Computed values

formula, space group, system, method, remark, electron affinity [eV], experiment
Cu2GeSe3(0 1 0) surface, Cc, 11.8 Å slab, SCAN, -, 4.82, -
CaF2(0 1 0) surface, Pmc2_1, 8.3 Å slab, DFT (PBE), -, 2.28, -
In6PN5, P31m, "(10-10) surface, 5.5 Å film", DFT-LDA, -, 4.77, -
HfSn2SSe5, Cm, "freestanding sheet, 1L", rev-vdW-DF2, doubtful, 5.75, -
GaAlN2(11-20) surface, R3m, 7.8 Å slab, PBE+D4, -, 3.65, -
WMo2S6, Cm, "sheet, 2 layers", DFT (PBE), doubtful, 3.94, -
BiSb3Se3Te3, Pm, "sheet, 1 layer", LAK, doubtful, 3.88, -
Al2PSb, P3m1, "(11-20) surface, 10.2 Å film", DFT-LDA, -, 4.19, -
Sb6SSe4Te4, -, sheet, PBEsol+D3, doubtful, 4.64, -
monoclinic Ga2O3(1 0 0) surface, -, 18.2 Å slab, DFT (PBE), -, 4.99, "electron affinity = 4 eV (single crystal, (100) face, photoemission spectroscopy)"
rock-salt BaS(0 0 1) surface, Fm-3m, 19.3 Å slab, PBE+D3(BJ), -, 2.19, "BaS (cubic, Fm-3m): electron affinity = 0.84 eV (800 K)"
Cd2SeTe(11-20) surface, P3m1, 4.5 Å slab, PBE0@PBE, -, 3.03, -
Ga5P4As(0 1 0) surface, Cm, 7.8 Å slab, DFT (PBEsol), -, 4.21, -
ZnSnSb2, R3m, "(11-20) surface, 4.4 Å film", DFT (PBEsol), -, 4.33, -
SiO2, -, "(0001) film, about 9 Å thick", HSE06@PBE, -, 4.11, -
Pb2SnSe3(1 0 0) surface, Immm, 10.7 Å slab, RPBE, "doubtful: the k-points may have missed a band edge, or a crossing of bands", 3.74, -
SnGeS4, I4_1/a, "freestanding sheet, 3L", rev-vdW-DF2, -, 4.85, -
GeSiO4(0 0 1) surface, P2_1/c, 7.0 Å slab, LAK, -, 3.81, -
zinc-blende SiGe, F-43m, "(110) surface, 7.9 Å film, hydrogen-capped", SCAN, -, 3.29, -
SnF2(1 1 1) surface, Fm-3m, 16.7 Å slab, HSE06@PBE, -, 2.21, -
Sn2GeSeTe2(11-20) surface, P3m1, 8.7 Å slab, DFT (PBEsol), -, 3.98, -
monoclinic HfO2, P21/c, "(001) surface, 10.5 Å film", HSE06@PBE, -, 2.38, HfO2 (phase not stated): electron affinity = 2.5 eV
MgCdSSe(11-20) surface, P3m1, 12.5 Å slab, PBE0@PBE, -, 3.42, -
Ge2NPO(0 1 0) surface, Cc, 12.4 Å slab, AM05, -, 4.14, -